Computed values

| crystal | symmetry | system | method | result | observed |
|---|---|---|---|---|---|
| trigonal ZrGeSi$_2$O$_8$ | P3 | at 8 gigapascals | GGA-PBE | volume 16.0 Å³ per atom | - |
| HfTiO4 | Pmn21 | at 5 GPa | optB88-vdW | hole mass (harmonic mean over directions) 1.984 m_e | - |
| Ag2SiF6 | Fm-3m | - | GGA-PBEsol | lowest optical phonon at the zone centre (negative if imaginary) -91.41 cm⁻¹; mean electronic relative permittivity 2.705; long-wavelength refractive index (mean over directions) 1.645; birefringence (extraordinary less ordinary index) 0.000 | - |
| Ge3Sn | C2/m | - | r²SCAN | density of states within about 0.2 eV of the Fermi level 0.054 states/eV per atom | - |
| tetragonal Pb$_3$SnRu$_2$O$_9$ (lead tin ruthenium oxide) | P4/mmm | +0.5% equibiaxial strain in (110) | GGA-PBEsol | net moment 0.24 μB per atom | - |
| hexagonal AgAlO$_2$ (silver aluminum oxide) | P6$_3$/mmc | - | PBE+D3 | volume 11.1 Å³ per atom | volume = 11.09 Å³/atom (diffraction) |
| epsilon-Ti2N | P42/mnm | +1% biaxial strain in the (001) plane | GGA-PBE | strain normal to the (001) plane -0.458 % | - |
| monoclinic YLuSi$_2$O$_7$ | C2 | - | SevenNet-0 (machine-learned potential) | volume 13.1 Å³ per atom | - |